Task: estimate the PBE result for cubic terbium nitride (TbN) (Fm3̄m, No. 225) (+0.8% axial strain in the [111] direction).
Answer: cell parameter a 4.916 Å, density ρ 9.667 g/cm³, nearest-neighbor distance averaged over all atoms 2.458 Å, minimum first-shell coordination distance d_min of Tb 2.458 Å, maximum first-shell Tb–neighbour separation r_max 2.458 Å and ⟨ε⊥⟩ -0.153 %
As measured, unstrained TbN (Fm-3m) has a = 4.92 Å. As measured, unstrained TbN (NaCl type, Fm-3m) has a density of 9.567 g/cm³.

Q: What does PBE give for ferroelectric lithium niobate (R3c, No. 161) (+1.2% axial strain in the [0001] direction)?
A: The hole effective mass mh* harmonically averaged over directions is 1.981 m0, the strain energy per atom is 0.785 meV per atom and the longitudinal stress in uniaxial tension (+) or compression (−) is 2.215 GPa.

Task: estimate the B3LYP result for orthorhombic Ga₂AlAs₃ (Imm2, No. 44) (+1% axial strain in the [010] direction).
Answer: calculated band-gap energy 1.95 eV

Q: What does PBE give for Mo2PtAg (Pmm2)?
A: The maximum first-shell Pt–neighbour separation r_max is 2.922 Å.

Task: estimate the r2SCAN result for alpha-NiS (P63/mmc) (+3.6% shear strain between [11-20] and [1-100]).
Answer: density of electronic states g(E) within roughly 0.2 eV on either side of the Fermi level 0.620 states/eV per atom, mean Fermi speed 3.319 10⁵ m/s, strain energy per atom 1.024 meV per atom and shear stress τ 0.761 GPa

Task: estimate the PBE result for monoclinic InAl₅ (C2/m, No. 12) (+1.5% axial strain in the [001] direction).
Answer: density of electronic states g(E) within roughly 0.2 eV on either side of the Fermi level 0.430 states/eV per atom, strain energy per atom 0.598 meV per atom and longitudinal stress in uniaxial tension (+) or compression (−) 0.785 GPa

Q: What does PBE give for K4Sb2O5 (Amm2) (-1.2% uniaxial strain along [001])?
A: The mean atomic volume is 21.5 Å³/atom.

Task: estimate the PET-OMat-S (machine-learned potential) result for cubic TaAg₃ (Pm3̄m, No. 221).
Answer: mean atomic volume 18.2 Å³/atom

Task: estimate the PBEsol result for trigonal InScN₂ (P3m1, No. 156) (at a pressure of 9 GPa).
Answer: (V − V0)/V0 -10.37 %

Q: What does PBE give for MnP-type iron arsenide (Pnma, No. 62)?
A: The max. atomic spin moment ms is 0.876 μB.
In experiments on it, the ordered moment is 0.51 μB (MnP type, for Fe, double helix).

Task: estimate the PBEsol result for Fe2SSe (P-6m2) (at 2 GPa).
Answer: density of electronic states g(E) within roughly 0.2 eV on either side of the Fermi level 0.992 states/eV per atom and mean Fermi speed 2.553 10⁵ m/s

Q: What does PET-OMAD-S (machine-learned potential) give for Zr2RuNb2N5 (R3m)?
A: The C44 is 160.2 GPa.

Task: estimate the PET-OMat-S (machine-learned potential) result for hexagonal Co₂OS (P6̄m2, No. 187) (at a pressure of 5 GPa).
Answer: lowest zone-centre optic mode frequency (negative when imaginary) 127.8 1/cm

Task: estimate the SevenNet-l3i5+D3(BJ) (machine-learned potential) result for Ag2CdGeSe4 (I-42m).
Answer: lowest zone-centre optic mode frequency (negative when imaginary) 18.04 1/cm

Task: estimate the PBE result for a two-dimensional structure of indium monosulfide (InS).
Answer: valence band maximum below the vacuum level 6.35 eV

Task: estimate the PET-OMAD-S (machine-learned potential) result for trigonal Zr₅TaC₄ (P3m1, No. 156) (at a pressure of 3 GPa).
Answer: mean atomic volume 14.8 Å³/atom

Task: estimate the rVV10 result for triclinic CuH₄CoO₄ (P1̄, No. 2).
Answer: lowest zone-centre optic mode frequency (negative when imaginary) -92.94 1/cm

Task: estimate the PBE result for cubic LiAg₂Ge (Fm3̄m, No. 225).
Answer: mean atomic volume 16.6 Å³/atom
When it is measured, the volume is 15.82 Å³/atom (diffraction).

Q: What does LDA give for triclinic CuFeV₄O₁₂ (P1̄, No. 2) (-1% axial strain in the [100] direction)?
A: The net magnetization is 0.28 μB per atom.

Task: estimate the PBE result for tetragonal PbSi₉ (I4̄, No. 82) (applied [110]–[001] shear of +1.8%).
Answer: hole effective mass mh* harmonically averaged over directions 0.212 m0, strain energy per atom 1.451 meV per atom and shear stress τ 1.173 GPa

Q: What does HSEsol give for monoclinic SnSi₄ (Cm, No. 8) ((001) biaxial strain, ε∥ = +2.4%, ε⊥ = 0)?
A: The calculated direct gap Eg,dir is 0.679 eV.

Q: What does PBEsol give for orthorhombic HfNiSi₂ (Pmn2₁, No. 31)?
A: The density of electronic states g(E) within roughly 0.2 eV on either side of the Fermi level is 0.294 states/eV per atom.

Q: What does PBE give for cubic Ba₂ZrPbO₆ (Fm3̄m, No. 225) ((111) biaxial strain, ε∥ = +1.5%, ε⊥ = 0)?
A: The hole effective mass mh* harmonically averaged over directions is 1.298 m0.

Q: What does HSE06@PBE give for Au8O3S (P-42m)?
A: The calculated direct gap Eg,dir is 1.457 eV.